Computed values

Within r²SCAN, tetragonal ordered K₀.₅Na₀.₅MgAs (space group P4mm) is found to have a formation energy of -0.81 eV per atom.
MnP-type VS was studied in PBEsol, where its density of states within about 0.2 eV of the Fermi level equals 0.899 states/eV per atom.
trigonal HfZrC (space group P3m1) was studied in WC, where its density of states within about 0.2 eV of the Fermi level equals 0.690 states/eV per atom and its mean Fermi velocity equals 3.017 10⁵ m/s.
Within PBEsol+U, tetragonal Sr₂CdO₂ClBr (space group I4mm) is found to have a mean electronic relative permittivity of 4.033, a long-wavelength refractive index (mean over directions) of 2.008 and a birefringence (extraordinary less ordinary index) of -0.007.
hexagonal Sc₂SbBi (space group P6₃/mmc) ((0001) in-plane biaxial strain of +0.5%) was studied in PBEsol, where its volume equals 25.7 Å³ per atom.
Within HSE06, tetragonal TiSi₃C₄ (space group P4̄m2) is found to have a calculated smallest direct gap of 2.246 eV.
orthorhombic InAlTe₃ (space group Cmc2₁) was studied in r²SCAN+D3(BJ), where its lowest optical phonon at the zone centre (negative if imaginary) equals 25.72 cm⁻¹.
YSc3In2N6 (space group P3m1) was studied in HSE06, where its calculated smallest direct gap equals 2.030 eV.
Within r²SCAN+SOC, monoclinic Nb₁₀GaGe (space group C2/m) (remark: doubtful: it includes the strain energy of another functional's geometry) is found to have an energy of mixing from Nb5Ge and Nb5Ga in the Cmmm structure of -0.965 meV/atom.
monoclinic Li₂NaInI₄ (space group P2/m) was studied in LDA, where its hole mass (harmonic mean over directions) equals 0.717 m_e.
Within MACE-MPA-0 (machine-learned potential), orthorhombic Ru₅Ag₃ (space group Amm2) is found to have a bulk modulus of 128 GPa.
orthorhombic Pt₄AgTiCu₄ (space group Pmmm) ((100) in-plane biaxial strain of -4.5%) was studied in r²SCAN+SOC, where its density of states within about 0.2 eV of the Fermi level equals 0.374 states/eV per atom, its energy relative to the unstrained cell equals 38.91 meV/atom and its mean in-plane stress, positive in tension equals -9.669 GPa.
Within PBEsol, rhombohedral La₂Te₃ (space group R3̄c) is found to have a hole mass (harmonic mean over directions) of 0.537 m_e, a shear modulus (Hill average) of 7.25 GPa, a Young's modulus (Hill average) of 20.54 GPa, an elastic constant C11 of 55.34 GPa and an elastic constant C12 of 44.30 GPa.
orthorhombic Cr₂InB₂ (space group Cmmm) (+4.5% uniaxial strain parallel to [010]) was studied in AM05, where its density of states within about 0.2 eV of the Fermi level equals 0.722 states/eV per atom.
tetragonal ordered Ba₀.₅Sr₁.₅Zn (space group P4mm) (-1% uniaxial strain parallel to [001]) was studied in PBEsol+D3(BJ), where its density of states within about 0.2 eV of the Fermi level equals 0.805 states/eV per atom, its energy relative to the unstrained cell equals 0.374 meV/atom and its uniaxial stress, positive in tension equals -0.339 GPa.
ZrCuAl2 (space group Cmcm) was studied in HSE06, where its calculated band gap equals 0.00 eV.
Within PBEsol, PdCd2 (space group P-3m1) is found to have a volume of 18.1 Å³ per atom.
trigonal ordered SnS₀.₅Se₀.₅Te (space group P3m1) ((0001) in-plane biaxial strain of -2%) was studied in HSE06+D3(BJ), where its calculated band gap equals 0.00 eV.
Within r²SCAN, Zr6CuIn (space group Pm-3) is found to have a calculated band gap of 0.00 eV.
cubic TiAg₃Te₄ (space group P4̄3m) was studied in mBEEF, where its volume equals 33.4 Å³ per atom.
Within r²SCAN, tetragonal ordered BeSn₀.₅Si₀.₅P₂ (space group I4̄) ((001) in-plane biaxial strain of +1%) is found to have a strain normal to the (001) plane of -0.761 %.
Measurements on Bi2O2Se (I4/mmm) find a formation enthalpy of -438 kJ/mol (give or take 0.035, at 298 K, from decomposition pressures). Within LDA, tetragonal Bi₂O₂Se (space group I4/mmm) is found to have a formation energy of -1.19 eV per atom.
Within EAM (force field), Cu (space group Fm-3m) (+5.4% shear strain between [001] and [110]) is found to have an energy relative to the unstrained cell of 9.479 meV/atom and a shear stress of 4.697 GPa.
AlB2N3 (space group P3m1) (at 10 GPa) was studied in r²SCAN (remark: without LO-TO splitting), where its highest zone-center phonon equals 1208 cm⁻¹.